DFT results

DFT-PBEsol gives tetragonal BeRuTi₂ intermetallic (P4/mmm) a polycrystalline longitudinal elastic wave velocity v_l of 6.827 km s⁻¹, a speed of sound (shear waves, polycrystal) of 3.715 km s⁻¹ and an elastic Debye temperature θ_D of 518.4 K.
DFT (LDA) predicts that InGaSSe (P3m1) (-1.5% biaxial strain in the (0001) plane) has a calculated minimum direct band gap of 0.670 eV.
r2SCAN0 predicts that rhombohedral Ag₃NbSeTe₃ (R3m) (with the lattice vectors of K₃NbSeTe₃) has a calculated minimum direct band gap of 2.509 eV.
r2SCAN+D3(BJ)-ATM gives orthorhombic magnesium lanthanum oxide MgLa₂O₄ (Imma) a volume of 15.7 Å3/atom.
LDA (VWN) predicts that tetragonal AuInSn intermetallic (P4₂/mmc) (remark: doubtful: it includes the strain energy of another functional's geometry) has an energy relative to the F4̄3m phase of -0.79 meV atom⁻¹.
PET-MAD-S 1.6 (machine-learned potential) gives Pd4CuAl3 (P4/mmm) a C44 of 84.07 GPa and a Poisson's ratio from the Hill-averaged bulk and shear moduli of 0.371.
DFT-r2SCAN predicts that Si3GeC6 (Cm) (+0.75% biaxial strain in the (100) plane) (remark: without LO-TO splitting) has a highest-frequency Γ mode without LO–TO splitting of 959 cm⁻¹.
MS2 predicts that tetragonal lithium thallium aluminum selenide Li₂TlAlSe₄ (I4̄) ((001) biaxial strain, ε = -1%) has an E_strain of 0.640 meV atom⁻¹ and a mean biaxial stress (tension positive) of -0.389 GPa.
MS-PBEl predicts that tetragonal Rh₃Cu₂In intermetallic (P4/mmm) has a net magnetization of 0.23 μB/atom.
r2SCAN+rVV10 predicts that LiGaO2 (I-42d) has a volume of 10.6 Å3/atom. In experiments on LiGaO2 (Pna21), the volume is 10.75 Å³/atom (diffraction).
DFT (LDA) gives KGaTe2 (I4/mcm) an enthalpy of formation of -0.70 eV/atom.
DFT-HSE06 predicts that tetragonal NbPd₂Al intermetallic (P4/mmm) (under 6 GPa) has a density of states within about 0.2 eV of the Fermi energy of 0.471 states/eV per atom and a mean magnitude of the group velocity on the Fermi surface of 5.707 10⁵ m/s.
DFT-HSE06 predicts that Ga5P4As (I-4) has a calculated minimum direct band gap of 2.513 eV. In experiments on GaP0.8As0.2 (alloy, F-43m), the smallest direct gap is 2.44 eV (polycrystal, 1e+17 carriers per cm³, 300 K, electroreflectance).
HISS predicts that kagome FeGe has a lowest optical phonon frequency at Γ (imaginary shown as negative) of 91.78 cm⁻¹.
DFT-HSE06 predicts that tetragonal manganese rhodium germanide Mn₂RhGe (P4/mmm) has a density of states within about 0.2 eV of the Fermi energy of 0.442 states/eV per atom, a spin polarisation of the electronic states near the Fermi level of 8.17 % and a maximum atom-resolved spin moment of 4.230 μB.
MS2 predicts that rhombohedral gallium bismuth telluride GaBiTe₂ (R3̄m) has an enthalpy of formation of -0.19 eV/atom.